First-principles data

Calculations on a film, in (001) orientation, of AgNiO2 (with a thickness of about 7 Å, orientation given in the ordered crystal's own axes) with HSEsol yield a largest spin moment on one atom of 0.911 μB.
Calculations on Ga substituting for Ge (Ga_Ge) in natisite-type Na2TiGeO5 (on 1 of 4 sublattice sites) with BEEF-vdW yield a net spin moment of the cell of 0.992 μB and a largest spin moment on one atom of 0.094 μB.
With HSE06, we obtain for a neutral native Sn interstitial (Sn_i) in Ag2CuSnS4 (space group I-4, no. 82) (vs. pure elements, 32 atoms/cell) (remark: doubtful: it includes the strain energy of another functional's geometry) a formation energy of -0.7 eV.
Calculations on a film, in (100) orientation, of Mn2AlSi (thickness ≈ 8 Å, indices referred to the ordered cell, In substituted for the outermost Al) with GGA-PBEsol yield a magnetic moment of 1.2 μB per atom.
With LDA, we obtain for ZnAl2Se4 (space group I41/amd, no. 141) a calculated widest gap near the Fermi level of 1.341 eV and a calculated gap between filled and empty levels of 1.341 eV. In experiments on ZnAl2Se4 (I-4), the band gap is 3.52 eV (at 13 K, by optical spectroscopy, on a single crystal).
With HSE06, we obtain for La2Pd4Pt2Ga (space group C2/m, no. 12) a density of states within about 0.4 eV of the Fermi level of 0.280 states/eV per atom.
With GGA-PBEsol, we obtain for a (10-10) slab of Zr3Co2PdAl3 (space group P-62m, no. 189) (12.0 Å thin film) a surface energy of 2.3 J/m².
Calculations on a (010) slab of Ba2AuN2 (space group C2/c, no. 15) (8.5 Å thin film) with GGA-PBEsol yield a calculated band gap of 0.0 eV.
With MS0, we obtain for Sc2Ag2CrW3O16 (space group P-4m2, no. 115) (remark: doubtful) an electron effective mass of 4.57 electron masses.
With mTASK, we obtain for a neutral F vacancy defect (Vac_F) (4-fold site) in CsRbTeF6 (space group P3, no. 143) (periodic cell with 27 atoms) a net spin moment of the cell of 1 μB and a largest spin moment on one atom of 0.479 μB.
With GGA-PBEsol, we obtain for the (100) surface of Ca2Au2Cu (space group Immm) (8.4 Å film) (remark: doubtful) a density of states within about 0.2 eV of the Fermi level of 0.502 states/eV per atom.
Calculations on a neutral Ti vacancy in TiW7 (space group P4/mmm) (32-atom cell) with r²SCAN yield a mean outward shift of the defect site's first shell of neighbours of -0.045 Å and a largest shift of a host atom of 0.045 Å.
Calculations on a (11-20) slab of CuFeSb (space group R3m, no. 160) (8.1 Å thin film) with r²SCAN yield a density of states within about 0.2 eV of the Fermi level of 0.527 states/eV per atom, a spin polarisation near the Fermi level of -17.07 % and a largest spin moment on one atom of 3.167 μB.
Calculations on BaPd3O4 (space group Pm-3n, no. 223) with MACE-MPA-0 (machine-learned potential) yield a bulk modulus of 141 GPa.
With vdW-DF-cx, we obtain for a (101) slab of Zr2Ni2Au (space group P4/mbm, no. 127) (10.4 Å thin film) (remark: doubtful: it includes the strain energy of another functional's geometry) a surface energy of 2.4 J/m².
Calculations on Se substituting for Te (Se_Te) in SnSTe (space group I41md, no. 109) (on 1 of 8 sublattice sites) with GGA-PBEsol yield a density of states within about 0.4 eV of the Fermi level of 0.349 states/eV per atom.
With r²SCAN, we obtain for VIr5 (space group Cmmm, no. 65) a density of states within about 0.2 eV of the Fermi level of 0.592 states/eV per atom.
With GGA-PBEsol, we obtain for MnPt2Al (space group P4/mmm, no. 123) (remark: not the ground state) a formation energy of -0.7 eV per atom.
With r²SCAN+rVV10, we obtain for a (10-10) slab of MgCuP (space group P63mc, no. 186) (6.8 Å thin film) a calculated band gap of 0.3 eV.
With r²SCAN, we obtain for a (100) slab of Ir8Pt (space group I4/mmm, no. 139) (8.1 Å thin film) a calculated band gap of 0.0 eV.
Calculations on a neutral native C interstitial (C_i) in Si3C2Ge (space group Pmn21, no. 31) (vs. pure elements, 24 atoms/cell) with r²SCAN yield a formation energy of 1.7 eV.
Calculations on a (001) slab of Pd6CuAl2 (space group Fmmm, no. 69) (18.2 Å thin film) with HSE06 yield a work function of 4.8 eV.
With TASK, we obtain for Cl substituting for O (Cl_O) (3-fold site) in BaMnS2O8 (space group R-3, no. 148) (on 1 of 32 sublattice sites) a net spin moment of the cell of 19 μB and a largest spin moment on one atom of 4.696 μB.
Calculations on Rb13Ba2Au5Br10 (space group I4, no. 79) (far configuration) with r²SCAN (remark: doubtful: the reference from which the result counts may be unsound) yield an interaction energy of the pair (negative for attraction) of 0.596 eV.